PbNdV2O5 [P4/mmm]
functional: PET-OMat-S (machine-learned potential)
arithmetic mean of the Voigt and Reuss shear moduli: 36.89 GPa
Hill-averaged Young's modulus: 99.97 GPa
c11: 198.4 GPa
c12: 155.0 GPa
c13: 69.79 GPa
c33: 125.1 GPa

Hf2NbCN2 [I4mm]
functional: MACE-MPA-0 (machine-learned potential)
arithmetic mean of the Voigt and Reuss shear moduli: 142.1 GPa
Hill-averaged Young's modulus: 365.3 GPa
c11: 490.4 GPa
c12: 224.1 GPa
c13: 157.1 GPa
c33: 497.8 GPa

NiSnP2O8 [C2/m]
functional: PET-OMat-S (machine-learned potential)
arithmetic mean of the Voigt and Reuss shear moduli: 59.46 GPa
Hill-averaged Young's modulus: 144.5 GPa
Poisson's ratio (Hill): 0.215
vL (polycrystal): 6.133 km/s
transverse elastic wave velocity in the polycrystal: 3.696 km/s
Debye temperature derived from elastic moduli: 536.3 K

CoCu3 [R-3m]
functional: EAM (force field)
arithmetic mean of the Voigt and Reuss shear moduli: 53.80 GPa
Hill-averaged Young's modulus: 142.4 GPa
c11: 234.0 GPa
c12: 99.93 GPa
c13: 75.81 GPa
c33: 239.1 GPa

rhombohedral graphite (C) [R-3m], initialized in the C2/m phase
functional: DFT (LDA)
arithmetic mean of the Voigt and Reuss shear moduli: 122.8 GPa
Hill-averaged Young's modulus: 297.3 GPa
total energy with respect to the diamond structure: 13.41 meV/atom
Poisson's ratio (Hill): 0.211
experimental value: C (diamond, Fd-3m): shear modulus = 530 GPa, Young's modulus = 1000 GPa, Poisson's ratio = 0.07 (indenter)

KC [I4_1/acd]
functional: MACE-MPA-0 (machine-learned potential)
arithmetic mean of the Voigt and Reuss shear moduli: 13.32 GPa
Hill-averaged Young's modulus: 35.18 GPa
c11: 50.02 GPa
c12: 26.69 GPa
c13: 21.52 GPa
c33: 54.98 GPa

ZrTaCN [P4/mmm]
functional: PET-MAD-S 1.6 (machine-learned potential)
arithmetic mean of the Voigt and Reuss shear moduli: 147.5 GPa
Hill-averaged Young's modulus: 364.4 GPa
c11: 386.4 GPa
c12: 204.5 GPa
c13: 64.37 GPa
c33: 632.4 GPa

BaSrZr2O6 [Pmm2]
functional: SevenNet-0 (machine-learned potential)
arithmetic mean of the Voigt and Reuss shear moduli: 74.75 GPa
Hill-averaged Young's modulus: 191.1 GPa
Poisson's ratio (Hill): 0.278
vL (polycrystal): 6.638 km/s
transverse elastic wave velocity in the polycrystal: 3.679 km/s
Debye temperature derived from elastic moduli: 493.2 K

YCoGe5 [P4/mmm]
functional: PET-OMat-S (machine-learned potential)
arithmetic mean of the Voigt and Reuss shear moduli: 25.92 GPa
Hill-averaged Young's modulus: 70.30 GPa
c11: 115.0 GPa
c12: 74.63 GPa
c13: 57.97 GPa
c33: 123.2 GPa

KScHf2O6 [Amm2]
functional: MACE-MPA-0 (machine-learned potential)
arithmetic mean of the Voigt and Reuss shear moduli: 64.10 GPa
Hill-averaged Young's modulus: 165.7 GPa
Poisson's ratio (Hill): 0.293
vL (polycrystal): 5.873 km/s
transverse elastic wave velocity in the polycrystal: 3.180 km/s
Debye temperature derived from elastic moduli: 437.7 K

InS [P6_3/mmc]
functional: DFT (LDA)
arithmetic mean of the Voigt and Reuss shear moduli: 18.12 GPa
Hill-averaged Young's modulus: 46.36 GPa
c11: 83.33 GPa
c12: 28.69 GPa
c13: 16.60 GPa

SiGe [P3m1]
functional: Tersoff (force field)
arithmetic mean of the Voigt and Reuss shear moduli: 55.83 GPa
Hill-averaged Young's modulus: 137.8 GPa
c11: 169.0 GPa
c12: 50.07 GPa
c13: 40.45 GPa
c33: 176.1 GPa

AuCu3-type YIn3
functional: MACE-MPA-0 (machine-learned potential)
arithmetic mean of the Voigt and Reuss shear moduli: 31.88 GPa
Hill-averaged Young's modulus: 80.05 GPa
c11: 88.89 GPa
c12: 37.41 GPa
c44: 36.77 GPa
Poisson's ratio (Hill): 0.256

TiSiO4 [F-43m]
functional: DFT-r2SCAN
arithmetic mean of the Voigt and Reuss shear moduli: 27.68 GPa
Hill-averaged Young's modulus: 77.19 GPa
c11: 145.9 GPa
c12: 109.4 GPa
c44: 36.60 GPa

ilmenite-type NaNbO3 [R-3]
functional: DFT-r2SCAN
arithmetic mean of the Voigt and Reuss shear moduli: 43.51 GPa
Hill-averaged Young's modulus: 111.9 GPa
c11: 214.2 GPa
c12: 104.4 GPa
c13: 32.62 GPa

Sn2SSe3 [C2]
functional: PET-OMat-S (machine-learned potential)
remark: doubtful: it relaxed to a cell whose proportions differ from the given one's by over 8%
arithmetic mean of the Voigt and Reuss shear moduli: 5.99 GPa
Hill-averaged Young's modulus: 14.74 GPa
Poisson's ratio (Hill): 0.230
vL (polycrystal): 2.022 km/s
transverse elastic wave velocity in the polycrystal: 1.197 km/s
Debye temperature derived from elastic moduli: 122.4 K

In4AlBAs6 [C222]
functional: PET-OMAD-S (machine-learned potential)
arithmetic mean of the Voigt and Reuss shear moduli: 30.87 GPa
Hill-averaged Young's modulus: 79.79 GPa

Sc4TiN4P [Cm]
functional: MACE-MPA-0 (machine-learned potential)
arithmetic mean of the Voigt and Reuss shear moduli: 104.7 GPa
Hill-averaged Young's modulus: 248.6 GPa

Mg8S4Te3Se [P3m1]
functional: PET-OMat-S (machine-learned potential)
arithmetic mean of the Voigt and Reuss shear moduli: 15.10 GPa
Hill-averaged Young's modulus: 40.59 GPa
c11: 66.09 GPa
c12: 36.00 GPa
c13: 30.41 GPa
c33: 64.79 GPa

GaInAsSb [P3m1]
functional: DFT-PBE
arithmetic mean of the Voigt and Reuss shear moduli: 26.09 GPa
Hill-averaged Young's modulus: 65.90 GPa
c11: 84.60 GPa
c12: 32.13 GPa
c13: 20.78 GPa
c33: 100.3 GPa

HgCd2S2Se [Imm2]
functional: SevenNet-0+D3(BJ) (machine-learned potential)
arithmetic mean of the Voigt and Reuss shear moduli: 9.89 GPa
Hill-averaged Young's modulus: 27.96 GPa
Poisson's ratio (Hill): 0.413
vL (polycrystal): 3.363 km/s
transverse elastic wave velocity in the polycrystal: 1.294 km/s
Debye temperature derived from elastic moduli: 146.3 K

LiNO3 [R-3c]
functional: DFT (LDA)
arithmetic mean of the Voigt and Reuss shear moduli: 36.62 GPa
Hill-averaged Young's modulus: 90.52 GPa
c11: 131.4 GPa
c12: 36.66 GPa
c13: 24.77 GPa

Ga2AlInS6 [Cm]
functional: SevenNet-l3i5 (machine-learned potential)
arithmetic mean of the Voigt and Reuss shear moduli: 16.20 GPa
Hill-averaged Young's modulus: 40.14 GPa
Poisson's ratio (Hill): 0.239
vL (polycrystal): 3.665 km/s
transverse elastic wave velocity in the polycrystal: 2.147 km/s
Debye temperature derived from elastic moduli: 251.5 K

AgCuCl2 [R3m]
functional: GFN1-xTB (tight binding)
arithmetic mean of the Voigt and Reuss shear moduli: 7.53 GPa
Hill-averaged Young's modulus: 21.47 GPa
c11: 56.74 GPa
c12: 40.44 GPa
c13: 42.95 GPa

Li2LuInO4 [I-4m2]
functional: DFT-r2SCAN
arithmetic mean of the Voigt and Reuss shear moduli: 39.33 GPa
Hill-averaged Young's modulus: 104.5 GPa
c11: 200.0 GPa
c12: 187.3 GPa
c13: 76.56 GPa

Bi4AsO4I [C2/m]
functional: SevenNet-0 (machine-learned potential)
arithmetic mean of the Voigt and Reuss shear moduli: 25.35 GPa
Hill-averaged Young's modulus: 63.01 GPa
Poisson's ratio (Hill): 0.243
vL (polycrystal): 2.896 km/s
transverse elastic wave velocity in the polycrystal: 1.688 km/s
Debye temperature derived from elastic moduli: 203.5 K

Ga3PAsSb [P3m1]
functional: PET-OMat-S (machine-learned potential)
arithmetic mean of the Voigt and Reuss shear moduli: 33.79 GPa
Hill-averaged Young's modulus: 84.14 GPa
c11: 102.8 GPa
c12: 30.73 GPa
c13: 28.77 GPa
c33: 113.1 GPa

Y2TiSiO7 [Cm]
functional: MACE-MPA-0 (machine-learned potential)
arithmetic mean of the Voigt and Reuss shear moduli: 39.09 GPa
Hill-averaged Young's modulus: 105.1 GPa
Poisson's ratio (Hill): 0.345
vL (polycrystal): 6.539 km/s
transverse elastic wave velocity in the polycrystal: 3.185 km/s
Debye temperature derived from elastic moduli: 438.6 K

SnW2MoS8 [P3m1]
functional: GFN1-xTB (tight binding)
remark: doubtful: it relaxed to a cell whose proportions differ from the given one's by over 8%
arithmetic mean of the Voigt and Reuss shear moduli: 26.27 GPa
Hill-averaged Young's modulus: 69.98 GPa
c11: 193.3 GPa
c12: 48.20 GPa
c13: 20.07 GPa

rock-salt NaF [Fm-3m]
functional: DFT-PBEsol
arithmetic mean of the Voigt and Reuss shear moduli: 31.49 GPa
Hill-averaged Young's modulus: 77.72 GPa
c11: 102.7 GPa
c12: 21.72 GPa
c44: 26.60 GPa
experimental value: shear modulus = 30.7 GPa, Young's modulus = 79.01 GPa (single crystal), C11 = 108.5 GPa (4.2 K), C12 = 24.2 GPa (cubic, single crystal, 298 K), C44 = 28.1 GPa (rocksalt)

rock-salt ScN
functional: DFT-PBE
arithmetic mean of the Voigt and Reuss shear moduli: 156.9 GPa
Hill-averaged Young's modulus: 372.1 GPa
c11: 385.8 GPa
c12: 102.8 GPa
c44: 168.2 GPa
Poisson's ratio (Hill): 0.185

ZrTe2 [Pa-3]
functional: PBE+D3(BJ)
arithmetic mean of the Voigt and Reuss shear moduli: 20.04 GPa
Hill-averaged Young's modulus: 54.79 GPa
energy relative to the 1T phase: 296.8 meV/atom
Poisson's ratio (Hill): 0.367
vL (polycrystal): 3.828 km/s
transverse elastic wave velocity in the polycrystal: 1.753 km/s